DFT results

formula	space group	case	functional	remark	result	experimental value
Mn2CoAl3	P4/mmm	neutral Co vacancy, 24-atom cell, from the pure elements	vdW-DF2	doubtful: it includes the strain energy of another functional's geometry	defect formation energy 0.97 eV	-
HfZrCS	P-6m2	neutral S vacancy (next to 6 Zr), 32-atom cell, from the pure elements	hybrid DFT (HSE06)	doubtful: it includes the strain energy of another functional's geometry	defect formation energy 4.42 eV	-
w-InN	-	rhenium substitutional on indium, substituted fraction x = 1/24	M05-2X	-	maximum local spin moment 1.987 μB	-
MgLuAlO4	#160	(11-20) surface, slab thickness = 6.7 Å	DFT-PBEsol	-	E_surf 1.20 J/m2	-
ZnSe	#136	(110) surface, slab thickness = 12.1 Å	HSEsol	doubtful: the cell's symmetry or starting geometry may have kept it from a lower structure	calculated lowest direct band-gap energy E_dir 0.684 eV	bulk ZnSe (F-43m): band gap 2.7 eV (bulk)
Sc3In3Ga2N8	#10	-	DFT (r2SCAN)	-	lattice parameter along the a axis 5.479 Å; b-axis length 6.376 Å; c-axis lattice parameter 5.543 Å	-
AuGa	#62	nickel substitutional on gold, substituted fraction x = 1/16	DFT-PBEsol	-	D(E) averaged from about 0.4 eV below to about 0.4 eV above E_F 0.260 states/eV per atom	-
MgZnO2	#51	(100) surface, slab thickness = 14.8 Å	HSE12	-	calculated lowest direct band-gap energy E_dir 4.597 eV	MgZnO2 (alloy, P63mc): band gap 4.5 eV (film)